Compound; Symmetry; System; Theory; Remark; Result; measured
ordered In0.5Ga0.5S; P4/mmm, no. 123; -; WC; -; density of states within about 0.2 eV of the Fermi level 0.376 states/eV per atom; -
BaPbZr2O6; Pmm2; -2.4% uniaxial strain along [100]; GGA-PBE; doubtful; hole mass (harmonic mean over directions) 1.644 m_e; -
O4ScTa; Cmc21, no. 36; at 15 GPa; r²SCAN; -; "longest distance from Sc to its first shell of neighbours 2.386 Å; change in volume -10.35 %"; -
face-centered cubic Ru; -; -; GGA-PBEsol; -; bulk modulus 342 GPa; Ru (hcp, P63/mmc): bulk modulus 348 GPa (powder, 300 K, diamond-anvil cell x-ray diffraction)
ordered NiGe0.5Si0.5; P21/m, no. 11; -; GGA-PBE; -; formation energy -0.40 eV per atom; -
Cl3Fe; -; sheet; HSE; not the ground state; electron affinity 5.87 eV; -
tetragonal BMo; -; -; GGA-PBE; -; density of states within about 0.2 eV of the Fermi level 0.340 states/eV per atom; -
IrNiPt2Si4; Pm, no. 6; under biaxial strain of +1.5% in the (100) plane; LDA; -; "longest distance from Ni to its first shell of neighbours 2.920 Å; strain normal to the (100) plane -1.101 %"; -
rutile TiO2; P42/mnm; -; GGA-PBEsol; -; calculated smallest direct gap 1.798 eV; smallest direct gap 3.2 eV (rutile)
Cs2Ga2O3S; R-3m, no. 166; -; GGA-PBE; -; "density 4.393 g/cm³; mean distance to the nearest neighbour 2.326 Å; lattice constant a 6.041 Å; lattice constant c 17.41 Å; mean distance from the Ga site to its 3 nearest neighbours 1.823 Å"; -
Ge5Se4Te; C2/m; at 0.5 GPa; HSE; -; calculated smallest direct gap 0.305 eV; -
Ag3Ni3Sn2; P4mm, no. 99; -; GGA-PBEsol; -; "lattice constant a 4.016 Å; lattice constant c 7.553 Å; density 10.05 g/cm³; mean distance to the nearest neighbour 2.646 Å; shortest distance from Sn to its first shell of neighbours 2.553 Å; longest distance from Sn to its first shell of neighbours 3.200 Å"; -
NiO6Rb2Sn2; C2221, no. 20; -; PBE+U; -; largest spin moment on one atom 1.780 μB; -
Cd3Pb2S4Se; Imm2, no. 44; -; GGA-PBE; -; volume 30.9 Å³ per atom; -
MoSSe; -; sheet, +3% equibiaxial in-plane strain; vdW-DF-cx; doubtful; ionization energy 5.20 eV; -
HfRu2Y; P4/mmm, no. 123; -; PET-MAD-S 1.6 (machine-learned potential); -; lowest optical phonon at the zone centre (negative if imaginary) 82.87 cm⁻¹; -